1. Ti2Ta2Mn (Fmmm): BLYP density of states within about 0.4 eV of the Fermi level 1.022 states/eV per atom
2. Si2S3O (C2), +3% equibiaxial strain in (010): HSE06 (remark: without LO-TO splitting) highest zone-center phonon frequency 958 cm-1
3. CF4 phase II, under 4 GPa pressure: HSE06+D3 calculated smallest direct gap 12.65 eV
4. monoclinic V6C5 (C2/m): PET-OMAD-S (machine-learned potential) shear modulus (Hill average) 160.2 GPa, Young's modulus (Hill average) 394.3 GPa, Poisson's ratio (Hill average) 0.231, longitudinal speed of sound in a polycrystal 8.859 km/s, transverse speed of sound in a polycrystal 5.243 km/s, elastic Debye temperature 817.2 K
5. ErCu4In (F-43m): HSE06 density of states within about 0.2 eV of the Fermi level 1.281 states/eV per atom, spin polarisation near the Fermi level -93.77 %
6. TiN (P-6m2): TPSS volume 9.8 Å³/atom; vs measured: TiN (Fm-3m): volume = 9.49 Å³/atom (diffraction)
7. CoGe2 (Pnnm): WC calculated band gap 0.00 eV; vs measured: CoGe2 (phase not stated): band gap = 0 eV (metallic, no gap)
8. beta-W: optB88-vdW density of states within about 0.2 eV of the Fermi level 0.318 states/eV per atom
9. TaVPd2Al2 (P-4m2): PBEsol elastic constant C44 69.85 GPa, Poisson's ratio (Hill average) 0.329, longitudinal speed of sound in a polycrystal 5.416 km/s, transverse speed of sound in a polycrystal 2.733 km/s, elastic Debye temperature 353.4 K
10. ordered In0.25Ga0.75As0.5Sb0.5 (Amm2), under 8 GPa pressure: HSE06 calculated band gap 0.55 eV
11. GdScO2 (R-3m), under 12 GPa pressure: PBEsol net magnetic moment 1.74 μB/atom
12. Co2PtGa3 (P4/mmm): SevenNet-0 (machine-learned potential) (remark: doubtful: it relaxed to a cell whose proportions differ from the given one's by over 8%) highest zone-centre vibration of the computed cell 215.0 cm⁻¹
13. Hf2Mo (Cmcm), +2% [010] uniaxial strain, lateral dimensions fixed: PBEsol density of states within about 0.2 eV of the Fermi level 1.200 states/eV per atom, energy relative to the unstrained cell 4.639 meV/atom, uniaxial stress, positive in tension 3.743 GPa
14. CoNiAg (I4mm): r2SCAN net magnetic moment 0.85 μB/atom
15. Nb2Hf2GeSi (P4mm), on the lattice of Nb2Ti2GeSi: PBEsol (remark: without LO-TO splitting) highest zone-center phonon frequency 427 cm-1
16. Na2Li2SrP2 (R-3m): WC calculated band gap 1.07 eV
17. Al4NP2Sb (P-4m2): HSE06 (remark: without LO-TO splitting) highest zone-center phonon frequency 505 cm-1
18. ordered Ba0.5Sr0.5NiRuGe2 (C222): optB88-vdW calculated band gap 0.00 eV
19. FeZn3Te4 (P-42m): r2SCAN calculated band gap 0.34 eV
20. CaZn4Se5 (I-4m2): SCAN (remark: doubtful: it includes the strain energy of another functional's geometry) formation energy -0.97 eV/atom
21. ordered In0.25Al0.75P0.75As0.25 (Pmm2): r2SCAN bulk modulus 81 GPa
22. LuScSi2O7 (C2): PBEsol mean electron effective mass 2.03 m_e
23. CaInGe (P3m1): PET-OMAD-S (machine-learned potential) volume 25.2 Å³/atom
24. Zr3Sc2Zn (P4/mmm): LDA formation energy -0.09 eV/atom